First-principles data

compound  symmetry  case  method  remark  calculated band gap [eV]  measured
C12H16CdN2S8  #12  +1.6% (010) biaxial strain, out-of-plane dimension fixed  HSE06+D3(BJ)  -  2.39  -
NpAsTe  #129  under uniaxial strain of +3% in the [001] direction  PBEsol  -  0.00  -
TiMnCo6  P4/mmm  +0.5% biaxial strain in the (001) plane  r²SCAN  doubtful  0.00  -
Ag3P11  #8  -  r²SCAN  -  0.98  -
Sn2As2Te5  #164  -0.5% (0001) biaxial strain  r²SCANh  doubtful  0.43  -
HgI  #139  -1% (001) biaxial strain  HSE06+D3  -  2.45  HgI (I4/mmm): band gap = 2.37 eV (at 300 K, by optical absorption, on a single crystal)
Cs4CdSc2Cl12  #166  under +1.12% shear between [11-20] and [1-100]  MS0  -  4.21  -
HfCoSi  #62  -1% (010) biaxial strain  r²SCAN  -  0.00  -
TaRuCoGa  #111  -  HSE03  -  0.00  -
Zr3TiN  #221  -  PBEsol  -  0.00  -
NiWO4  P2/c  spins up-up-down-down  r²SCAN  -  2.07  NiWO4 (wolframite, P2/c): band gap = 2.97 eV
TaTe2  #187  -  r²SCAN+D3(BJ)  -  0.00  TaTe2 (C2/m): band gap = 0 eV (metallic, no gap)
In6Se5S  P3m1  -  N12-SX  -  1.26  -
BaCuZn3  #221  in the unit cell of BaPtZn3  HSE06  -  0.00  -
InSeBr  #156  -  HSE06+D3  -  2.61  -
HgZnTe2  #186  -  PBE0  -  1.50  -